PET-OMat-S (machine-learned potential) run on ReRu in No. 156 finished: isotropic shear modulus μ (Hill approximation) = 158.1 GPa, Young's modulus (Voigt–Reuss–Hill average) = 404.8 GPa, elastic stiffness coefficient c11 = 500.8 GPa, elastic stiffness coefficient c12 = 221.6 GPa, elastic stiffness coefficient c13 = 186.0 GPa, elastic stiffness coefficient c33 = 576.4 GPa
LDA+U run on ordered Mg0.5Zn0.5O in No. 123, under biaxial strain of -1.5% in the (001) plane finished: mean atomic volume = 9.1 Å³/atom
PBE run on CuZn3O4 in No. 8 finished: density ρ = 5.462 g cm⁻³, mean nearest-neighbour (NN) spacing = 1.986 Å, unit-cell parameter a = 12.03 Å, cell length b = 3.265 Å, c = 5.680 Å, cell angle beta (conventional cell) = 118.1 deg
HSE06@PBE run on Ga3AlO6 in Cm, at 2.5 GPa finished: theoretical band gap = 4.28 eV [observed: Al0.5Ga1.5O3 (alloy, monoclinic beta, C2/m): band gap = 5.15 eV (film, XPS energy loss onset)]
r2SCAN run on TiHf2NbO8 in No. 35 finished: net spin moment = 0.08 μ_B/atom
HSE06@PBE run on anhydrite (CaSO4) in Cmcm, -1.5% biaxial strain in the (010) plane finished: theoretical lowest direct bandgap = 8.716 eV
PW91 run on CoFe in Pm-3m (remark: doubtful: it includes the strain energy of another functional's geometry) finished: E_f = 0.00 eV atom⁻¹
LDA run on Sn3Zn5Se7Te in No. 6 (remark: doubtful: it includes the strain energy of another functional's geometry) finished: E_f = -0.32 eV atom⁻¹
SevenNet-l3i5 (machine-learned potential) run on AsB3O6 in No. 5 (remark: without LO-TO splitting) finished: highest Γ-point phonon frequency = 1408 cm^-1
PBE run on In4AsN3 in P-43m, +1.5% uniaxial strain along [001] finished: strain energy = 0.827 meV atom⁻¹, stress along the uniaxial loading direction (positive for tension) = 1.028 GPa
PET-MAD-S 1.6 (machine-learned potential) run on ordered In0.75Al0.25Sb0.75As0.25 in No. 160 finished: elastic stiffness coefficient c44 = 19.61 GPa, νH = 0.299, empirically predicted hardness HV = 3.356 GPa, polycrystalline longitudinal sound velocity = 3.822 km s⁻¹, transverse wave speed cT in a polycrystalline solid = 2.047 km s⁻¹, Debye temperature (elastic) = 214.9 K
EAM (force field) run on TaCo2 in No. 139, P = 9 GPa finished: mean atomic volume = 12.2 Å³/atom [observed: TaCo2 (Fd-3m) at ambient pressure: volume = 12.59 Å³/atom (diffraction)]
PBE run on ordered Hf0.25Zr0.5Ti0.25O2 in No. 121, ε_[001] = -0.8%, uniaxial finished: reciprocal of the direction-averaged inverse hole effective mass = 1.704 m_0, strain energy = 0.633 meV atom⁻¹, stress along the uniaxial loading direction (positive for tension) = -2.074 GPa
PET-OMat-S (machine-learned potential) run on ordered NiGe0.25Si0.75 in No. 146, under biaxial strain of -1.5% in the (10-10) plane finished: strain energy = 2.892 meV atom⁻¹, mean in-plane stress σ∥ (positive = tensile) = -2.640 GPa
HSE06@PBE run on ordered Ga0.8Al0.2P0.2As0.8 in No. 8, under biaxial strain of +2.25% in the (001) plane finished: theoretical band gap = 1.38 eV
PBEsol run on CeNiSn in Pnma, started as Pnma finished: density ρ = 8.646 g cm⁻³, mean nearest-neighbour (NN) spacing = 2.668 Å, unit-cell parameter a = 7.345 Å, cell length b = 4.531 Å, c = 7.330 Å, minimum nearest-neighbour distance for Sn = 2.582 Å [observed: a = 7.523, b = 4.592, c = 7.561 Å (diffraction, on the paper's own axes)]
PET-OMat-S (machine-learned potential) run on Sc4In3N7 in Cm (remark: without LO-TO splitting) finished: highest Γ-point phonon frequency = 562 cm^-1
PET-OMAD-S+D3(BJ) (machine-learned potential) run on ordered SnS0.5Se1.5 in No. 6, ε_[001] = +1.6%, uniaxial finished: mean atomic volume = 22.9 Å³/atom
r2SCAN run on Ca2ZnO2Cl2 in No. 139 finished: reciprocal of the direction-averaged inverse hole effective mass = 0.716 m_0
r2SCAN run on V2O5 in No. 139, P = 5 GPa finished: unit-cell parameter a = 4.921 Å, c = 8.519 Å, density ρ = 2.929 g cm⁻³, mean nearest-neighbour (NN) spacing = 1.760 Å, minimum first-shell distance around O = 1.725 Å, distance from O to its farthest first-shell neighbor = 1.786 Å [observed: V2O5 (Pmmn) at ambient pressure: density = 3.357 g/cm³]
PBEsol run on Mg3Se2Te in P3m1, -1.5% biaxial strain in the (0001) plane finished: strain perpendicular to the (0001) plane = 1.489 %
HSEsol run on AlBN2 in No. 59 finished: theoretical band gap = 4.58 eV
PBEsol run on Mn6IrNi in No. 123 (remark: doubtful) finished: N(E) within ~0.2 eV of EF = 1.340 states/eV per atom, largest atomic spin magnetic moment = 0.346 μ_B
LDA run on WSe3 in No. 129 (remark: doubtful) finished: N(E) within ~0.2 eV of EF = 0.367 states/eV per atom
PBEsol run on rutile HfO2, under biaxial strain of -0.8% in the (001) plane finished: reciprocal of the direction-averaged inverse hole effective mass = 1.892 m_0, strain energy = 2.082 meV atom⁻¹, mean in-plane stress σ∥ (positive = tensile) = -3.127 GPa
r2SCAN+rVV10 run on RuCoNiSi6 in No. 156, P = 20 GPa finished: N(E) within ~0.2 eV of EF = 0.286 states/eV per atom
GFN1-xTB (tight binding) run on zincblende GaAs, under biaxial strain of +3% in the (001) plane finished: lowest zone-center optical phonon frequency (negative if imaginary) = 200.2 cm^-1
PBEsol run on In2YAlN4 in I-4 finished: theoretical lowest direct bandgap = 1.587 eV
PBEsol run on MoAg in No. 11 finished: E_f = 0.38 eV atom⁻¹
PBE run on ordered AlP0.875As0.125 in No. 160, under biaxial strain of -0.75% in the (0001) plane finished: unit-cell parameter a = 3.883 Å, c = 76.97 Å, density ρ = 2.516 g cm⁻³, mean nearest-neighbour (NN) spacing = 2.382 Å, minimum first-shell distance around As = 2.421 Å, distance from As to its farthest first-shell neighbor = 2.471 Å
rVV10 run on AlB3N2As2 in Pmm2 (remark: doubtful: the gap is so narrow that the bands may be inverted) finished: average electron effective mass = 0.53 m_0
LDA run on HGaO2 in P213 (remark: doubtful) finished: E_f = -1.81 eV atom⁻¹ [observed: HGaO2 (Pnma): formation enthalpy = -705.1 kJ/mol (powder, from solubility measurements and heat-capacity entropy)]